DFT results

| crystal | space group | case | lab value | theory | remark | result |
|---|---|---|---|---|---|---|
| olivine-type cadmium orthogermanate | #62 | - | volume = 13.54 Å³/atom (diffraction) | DFT-LDA | - | V/N 13.2 Å^3/atom |
| neodymium gallium oxide | #62 | - | a = 3.841 Å (perovskite, pseudocubic lattice parameter, on the paper's own axes) | BLYP | - | lattice constant a 5.707 angstrom; b lattice parameter 7.881 angstrom; lattice parameter c 5.524 angstrom |
| Fe3P | I-4 | - | - | HSE | - | V/N 12.6 Å^3/atom |
| sillenite Bi12GeO20 | - | - | refractive index = 2.54 (single crystal, at 660 nm) | DFT-LDA | of the electrons alone, at long wavelengths | optical index n 2.56; birefringence Δn 0.000 |
| IrNb3 | #223 | - | a = 5.131 Å (A15, 298 K) | rev-vdW-DF2 | - | lattice constant a 5.140 angstrom |
| MnCu6La4S10 | #2 | - | - | B3LYP | in its own antiferromagnetic order | magnetic moment 0.00 μB per atom |
| CdO | Fm-3m | - | Debye temperature = 450 K | HSE06+D3 | - | Debye temp. 376 K |
| β-gallium sesquiselenide | #9 | on the r2SCAN structure | band gap = 1.98 eV (β, 300 K, electrical) | QSGW with the vertex | - | theoretical Eg^dir 2.63 eV |
| rhombohedral tetraboron carbide | #166 | - | Debye temperature = 1370 K (calorimetric) | HSE | - | Debye temp. 1471 K |
| magnesium ferrite | #74 | - | MgFe2O4 (P4122): volume = 9.98 Å³/atom (diffraction) | B3LYP | - | V/N 10.7 Å^3/atom |
| orthorhombic SrPbO3 | Pnma | - | band gap = 1.76 eV (optical) | B3LYP | - | theoretical Eg^dir 1.65 eV |
| corundum-type Ta2Mg4O9 | #165 | - | highest zone-centre phonon = 823 cm⁻¹ (powder, 84 K, Raman scattering) | MS2 | without LO-TO splitting | highest-frequency Γ mode without LO–TO splitting 820 cm⁻¹ |
| Cu2PbO2 | #15 | - | a = 8.223, b = 8.289, c = 6.015 Å (diffraction, on the paper's own axes) | GGA-PBEsol | - | lattice constant a 8.082 angstrom; b lattice parameter 8.193 angstrom; lattice parameter c 6.046 angstrom; crystallographic angle β 133.00 ° |
| orthorhombic silicon monophosphide | #36 | - | volume = 20.64 Å³/atom (293 K, diffraction) | MACE-MPA-0 (a learned potential that was trained on PBE), at its own relaxed structure and not DFT's | - | V/N 21.6 Å^3/atom |
| chalcopyrite ZnGeP2 | I-42d | - | volume = 20.05 Å³/atom (diffraction) | HSE | - | V/N 20.1 Å^3/atom |
| yttrium barium cuprate | #47 | - | bulk modulus = 72.5 GPa (200 K, bulk YBCO with microcracks) | r²SCAN+U, Reuss's bound, as under hydrostatic pressure | - | bulk modulus K 116 GPa |